First-principles data

crystal & symmetry & system & measured & functional & calculated smallest valence-to-conduction band gap at the same k-point [eV] \\
\hline
ordered Mg$_{0.5}$Zn$_{0.5}$O & I4$_1$/amd & uniaxial strain ε = +1% along [100] & Mg0.5Zn0.5O (alloy, P63mc): band gap = 4.5 eV (film) & GLLB-SC & 4.861 \\
cubic CsO$_4$Cl & - & - & - & PBE+D3(BJ) & 5.404 \\